In experiments on Si6O11(C4H10N2)(OH)2 (C2/c), the volume is 10.09 Å³/atom (diffraction). DFT-HSE06 gives Si6O11(C4H10N2)(OH)2 [C2/c, no. 15] a mean atomic volume of 11.9 Å³/atom.